Simulation summary

At the PBE+D3(BJ) level, orthorhombic potassium tritelluride [Pnma] (shear strain of +2.4% between the [010] and [001] directions) shows a mh* (harmonic average over directions) of 1.445 m_e, a strain energy per atom of 0.498 meV/atom and a tangential stress of 0.184 GPa.

At the PET-OMAD-S (machine-learned potential) level, a two-dimensional (2D) nanosheet of GeAs₂STe₃ shows an enthalpy of formation of -0.05 eV atom⁻¹.

At the PBE level, monoclinic MnSnTa₂O₈ [C2/m] shows a highest spin magnetic moment among all atomic sites of 4.826 μB.

According to PET-OMat-S (machine-learned potential), AuGaSi [F-43m] has an enthalpy of formation of 0.07 eV atom⁻¹.

According to PBE, Zn2As2O7 [C2/m] (-2.4% biaxial strain in the (010) plane) has a lattice parameter a of 6.614 Å, a cell length b of 8.864 Å, a c-axis lattice parameter of 4.758 Å, a density of 4.835 g cm⁻³, an average nearest-neighbour interatomic distance of 1.773 Å and a shortest As–X distance (X in the first shell) of 1.707 Å.

In experiments on GaN (P63mc), the highest zone-centre phonon is 692 cm⁻¹ (300 K, inelastic x-ray scattering). At the PBE level, wurtzite GaN [P63mc] (remark: without LO-TO splitting) shows an ω_max(Γ) of 653 cm^-1.

At the r²SCAN level, tetragonal Ru₂NiSi₆ [I4/mmm] shows a DOS within ~0.2 eV of EF of 0.445 states/eV per atom.

Experimentally, BN (hexagonal, AA' stacking, P63/mmc) has a highest zone-centre phonon of 1366 cm⁻¹ (Raman spectroscopy). According to LDA, hexagonal boron nitride [P-6m2] (remark: without LO-TO splitting) has an ω_max(Γ) of 1395 cm^-1.

At the r²SCAN level, monoclinic TiNbMoSi₆ [P2] shows an enthalpy of formation of -0.50 eV atom⁻¹.

At the PBEsol level, tetragonal Co₂Pd [I4/mcm] shows a density of 9.455 g cm⁻³, an average nearest-neighbour interatomic distance of 2.256 Å, a lattice parameter a of 5.620 Å, a c-axis lattice parameter of 4.988 Å and an average of the 10 shortest interatomic distances from the Pd site of 2.514 Å.

According to PBE, orthorhombic SrPbSc₄O₈ [Amm2] has a mh* (harmonic average over directions) of 1.735 m_e.

At the PBEsol level, Sr2TiPbO6 [P4/mmm] (on the lattice of Ba2TiPbO6) shows a calculated bandgap energy of 0.82 eV.

At the PBEsol level, In3GaPAs3 [Pmm2] shows a largest In–ligand distance in the first coordination shell of 2.639 Å.

According to PW91, a two-dimensional (2D) nanosheet of NiSBr has a calculated bandgap energy of 0.00 eV.

At the PBEsol level, rhombohedral strontium titanate [R3m] shows a lowest zone-center optical phonon frequency (negative if imaginary) of 77.18 cm^-1.

According to PBEsol, trigonal ordered W₀.₃₇₅Mo₀.₆₂₅N [P3m1] (under an applied pressure of 2 GPa) has a volume per atom of 9.8 A^3/atom.

According to LDA, orthorhombic silver chromate [Cmcm] (with the lattice vectors of Na₂CrO₄) has a mh* (harmonic average over directions) of 1.222 m_e.

According to MEAM (force field), trigonal MnCo₂ [P-3m1] (under an applied pressure of 2.5 GPa) (remark: without LO-TO splitting) has an ω_max(Γ) of 245 cm^-1.

According to SCAN, rhombohedral ordered In₀.₄Al₀.₆P₀.₄As₀.₆ [R3m] (biaxial ε∥ = -0.5%, (11-20) plane) has a calculated direct band gap of 1.354 eV.

According to PBE, monoclinic Hf₃SiO₈ [P2/m] (under an applied pressure of 3 GPa) has a mh* (harmonic average over directions) of 2.056 m_e.

At the PBE+D3 level, monoclinic ordered In₀.₂Ga₀.₆Al₀.₂As [C2] (C2 ordering, 50% unlike pairs) shows an electron effective mass of 0.04 m_e.

According to PBEsol, hexagonal ordered Na₀.₇₅Li₀.₂₅S [P-6m2] (uniaxial strain ε = -1% along [0001]) has a strain energy per atom of 0.359 meV/atom and an applied uniaxial stress (σ > 0 for tension) of -0.500 GPa.

At the PET-OMAD-S (machine-learned potential) level, hexagonal NaB [P6₃/mmc] shows a volume per atom of 14.9 A^3/atom.

At the HSE06@PBE level, CdHgBr4 [P-4m2] (+1.5% biaxial strain in the (001) plane, other dimensions held) shows a calculated direct band gap of 2.800 eV.